Simulation summary

LiAlPtSn in F-43m, on the lattice of LiMgPtSn; GGA-PBEsol; density of states within about 0.2 eV of the Fermi level: 0.253 states/eV per atom; mean Fermi velocity: 7.235 10⁵ m/s; shear modulus (Hill average): 17.37 GPa; Young's modulus (Hill average): 49.07 GPa; elastic constant C11: 107.9 GPa; elastic constant C12: 86.01 GPa
GaBP2 in No. 164; LDA; calculated band gap: 0.0 eV
titanium dioxide in No. 137; GLLB-SC; mean electron mass: 1.03 m_e; vs experimental value: TiO2 (anatase, I41/amd): electron mass 1 m_e (single crystal)
KFeTi2O6 in No. 123; GGA-PBE; density of states within about 0.2 eV of the Fermi level: 0.176 states/eV per atom; spin polarisation near the Fermi level: -92.77 %; largest spin moment on one atom: 3.836 μB
ScAl3N4 in No. 156, constrained to the GaAl3N4 lattice; LDA; mean electron mass: 0.92 m_e
TiSiC2 in P63mc, +3.38% shear strain between [1-100] and [0001]; GGA-PBEsol; mean electron mass: 0.37 m_e
CuGaF2Cl2 in No. 99; PBE+D3(BJ); volume: 16 Å³/atom
Fe in Fm-3m; AM05 (remark: doubtful); net moment: 0.3 μB/atom; vs experimental value: Fe (bcc α): saturation moment per atom 2.2 μB
NbRh in No. 51, -2% axial strain in the [010] direction; r²SCAN; lattice constant a: 4.612 Å; lattice constant b: 2.756 Å; lattice constant c: 4.905 Å; density: 10.43 g/cm³; mean distance to the nearest neighbour: 2.744 Å; shortest distance from Nb to its first shell of neighbours: 2.744 Å; vs experimental value: NbRh (Pmma): a = 4.51, b = 2.813, c = 4.808 Å (diffraction, on the paper's own axes)
zinc silicon nitride in No. 160; GGA-PBE; mean electron mass: 0.20 m_e
ScLuTa2O8 in P2, +3% uniaxial strain along [001]; PET-OMat-S (machine-learned potential); energy relative to the unstrained cell: 7.249 meV/atom; uniaxial stress, positive in tension: 6.333 GPa
PbSrRu2O6 in Fm-3m; BLYP; net moment: 0.3 μB/atom